Simulation summary

crystal & symmetry & case & theory & remark & result & experiment \\
\hline
As1 Ge1 Te2 Zr2 & P-4m2, #115 & - & DFT-LDA & - & DOS within ~0.4 eV of EF 0.364 states/eV per atom & - \\
C15 TiCo₂ & Fd-3m, #227 & Be incorporated on the Co sublattice, x_Be = 6.25% & MS-PBEl & - & DOS within ~0.4 eV of EF 1.268 states/eV per atom & - \\
Hf3Ta2S3Se7 & P3m1 & neutral Ta vacancy (site 2 of 2), 45-atom cell & HSE06+D3(BJ) & - & DOS within ~0.4 eV of EF 0.182 states/eV per atom & - \\
B1 Co3 & I-42m, #121 & - & r2SCAN meta-GGA & - & DOS within ~0.4 eV of EF 0.737 states/eV per atom; spin polarization near the Fermi level -52.77 %; maximum local spin moment 1.719 μB & B1 Co3 (Pnma): ordered moment = 1.116 μB (for Co, saturation magnetization) \\
Ge1 Mn2 Rh3 & P-3m1, #164 & neutral Mn on the Rh site (next to 2 Ge and 6 Mn), 36-atom supercell & AM05 & doubtful & DOS within ~0.4 eV of EF 0.474 states/eV per atom; spin polarization near the Fermi level 54.08 %; total spin moment ms of the cell 51.99 μB; maximum local spin moment 3.571 μB & - \\
Ag1 Cu1 Mg3 Rh1 Y3 & P3, #143 & neutral N interstitial, 27-atom supercell & optPBE-vdW & - & DOS within ~0.4 eV of EF 0.692 states/eV per atom & - \\
Ba1 Se3 W3 & P6₃/m, #176 & - & DFT-LDA & doubtful & DOS within ~0.4 eV of EF 0.377 states/eV per atom & - \\
Mg3ScZr2 & C2/m & neutral Mg vacancy (next to 8 Mg, 2 Sc and 2 Zr), 36-atom cell & WC & - & DOS within ~0.4 eV of EF 0.968 states/eV per atom & - \\
Ag4 Ca1 Y3 & P4/mmm, #123 & neutral Ag on the Y site (site 2 of 3), 32-atom supercell & DFT-LDA & - & DOS within ~0.4 eV of EF 0.719 states/eV per atom & - \\
Hf9TiIn2 & P4/mmm & - & r2SCAN meta-GGA & - & DOS within ~0.4 eV of EF 0.988 states/eV per atom & - \\
Ta2MoWS8 & Pmm2 & - & rVV10 & - & DOS within ~0.4 eV of EF 0.486 states/eV per atom; GH 31.17 GPa; aggregate Young's modulus Y (VRH) 78.97 GPa; largest normal-mode wavenumber at the simulation cell's Brillouin-zone center 391.4 cm-1; alloy formation enthalpy from the Pmma parent compounds TaMoS₄ and TaWS₄ -0.046 meV atom⁻¹; Hill-averaged Poisson ratio 0.267 & - \\
C2 Co1 La1 & Amm2, #38 & Rh incorporated on the Co sublattice, 1 of 8 replaced & DFT-LDA & - & DOS within ~0.4 eV of EF 0.442 states/eV per atom & - \\